First-principles data

Within r2SCAN, hexagonal LiPtTe in P6_3mc is found to have an average volume per atom of 20 Å³/atom. Dion–Jacobson layered perovskite CsLaNb2O7 was studied in HSE06, where its average volume per atom equals 16 Å³/atom. Measurements on it find a volume of 15.49 Å³/atom (296 K, diffraction). tetragonal KZnBN2 in P4/mmm was studied in HSE06, where its average volume per atom equals 22 Å³/atom. LiBeH2(BH4) in P1 was studied in PBE, where its average volume per atom equals 12 Å³/atom. Within r2SCAN, hexagonal Hf2AlB2 in P-6m2 is found to have an average volume per atom of 14 Å³/atom. Within PBEsol, LiCaGa in Pnma is found to have an average volume per atom of 22 Å³/atom. rhombohedral Pt3Tl4 in R-3m was studied in r2SCAN, where its average volume per atom equals 23 Å³/atom. Within rev-vdW-DF2, trigonal BeIBr in P3m1 is found to have an average volume per atom of 27 Å³/atom. Within r2SCAN+D4, β-tantalum oxide nitride in P2_1/c is found to have an average volume per atom of 11 Å³/atom. Experimentally, it has a volume of 10.76 Å³/atom (diffraction). Within PBE, orthorhombic BaCuAg in Pmma is found to have an average volume per atom of 28 Å³/atom. tetragonal strontium monoaluminate in I-4 was studied in r2SCAN, where its average volume per atom equals 15 Å³/atom. Experiment gives SrAl2O4 (P21) a volume of 13.71 Å³/atom (diffraction). Within r2SCAN, rhombohedral lead metagermanate in R-3 is found to have an average volume per atom of 16 Å³/atom. As measured, PbGeO3 (P2/c) has a volume of 15.95 Å³/atom (diffraction). Ba2CaNiPd in C2/m was studied in r2SCAN, where its average volume per atom equals 33 Å³/atom. tetragonal Na13Ac3C2P2 in P4/mmm was studied in r2SCAN, where its average volume per atom equals 34 Å³/atom. Within r2SCAN, tetragonal Li4Cd3ZnP4 in I-42m is found to have an average volume per atom of 18 Å³/atom. chalcopyrite magnesium silicon arsenide was studied in HSE06, where its average volume per atom equals 23 Å³/atom. Within r2SCAN, Pt5PbGe in I4mm is found to have an average volume per atom of 17 Å³/atom. CuInSnS4 in Imma was studied in HSE06, where its average volume per atom equals 21 Å³/atom. Within r2SCAN, orthorhombic Na2PdSe2 in Cmcm is found to have an average volume per atom of 23 Å³/atom. K2Hg2SnSb in P-6m2 was studied in r2SCAN, where its average volume per atom equals 35 Å³/atom. Within r2SCAN, Ti2CCl2 in P-3m1 is found to have an average volume per atom of 16 Å³/atom. trigonal La2GeBr2 in P-3m1 was studied in r2SCAN+rVV10, where its average volume per atom equals 33 Å³/atom. hexagonal ThIrSn in P-62m was studied in r2SCAN, where its average volume per atom equals 23 Å³/atom. Within PBEsol, SrCa6MgPd2 in Fm-3m is found to have an average volume per atom of 35 Å³/atom. Within r2SCAN, Re4Tc in R-3m is found to have an average volume per atom of 15 Å³/atom. cubic Rb2LiAlH6 in Fm-3m was studied in rev-vdW-DF2, where its average volume per atom equals 13 Å³/atom. Within r2SCAN, trigonal Li2BaGeO4 in P3_121 is found to have an average volume per atom of 13 Å³/atom. rhombohedral sodium potassium niobate in R3 was studied in r2SCAN+rVV10, where its average volume per atom equals 12 Å³/atom. Within r2SCAN+rVV10, rhombohedral TlLaCd3Se5 in R3m is found to have an average volume per atom of 30 Å³/atom. monoclinic YPd2Be5 in C2/m was studied in r2SCAN, where its average volume per atom equals 12 Å³/atom. orthorhombic calcium dibromide in Pnma was studied in r2SCAN, where its average volume per atom equals 29 Å³/atom. In the lab, CaBr2 (Pnnm) shows a volume of 32.74 Å³/atom (diffraction). Within r2SCAN, IrBe3 in C2/m is found to have an average volume per atom of 10 Å³/atom.